Calculated properties

1. Al₅C₃N (P6₃mc, No. 186), +2% (0001) biaxial strain, out-of-plane dimension fixed: PBEsol theoretical Eg 0.78 eV [measured: unstrained Al5C3N (alloy, P63/mmc): band gap 2.2 eV]
2. PbMg₂H₆ (lead magnesium hydride) (P4/mmm, No. 123): PBEsol elastic stiffness c13 36.74 GPa, elastic stiffness c33 74.60 GPa, elastic stiffness c44 14.87 GPa, Poisson's ratio from the Hill-averaged bulk and shear moduli 0.308, polycrystalline longitudinal elastic wave velocity vl 4.317 km s⁻¹, polycrystalline transverse sound velocity 2.274 km s⁻¹